DFT results

| Compound | Space group | Theory | Result | expt. |
|---|---|---|---|---|
| Br1 Ga1 Se1 | No. 29 | HSE06+D3 | calculated lowest direct bandgap 3.54 eV; ρ 4.71 g/cm^3; energy above the convex hull of competing phases 9 meV/atom | Br1 Ga1 Se1 (phase not stated): density 3.96 g/cm³ |
| NiWO4 | P2/c | r²SCAN+U | V/N 10.7 Å³ per atom | volume 10.65 Å³/atom (diffraction) |
| Li2 Na1 O4 V1 | No. 121 | HSE06 | calculated electronic band gap 5.42 eV | - |
| La1 P2 Tc2 | No. 139 | r2SCAN | V/N 17.8 Å³ per atom | - |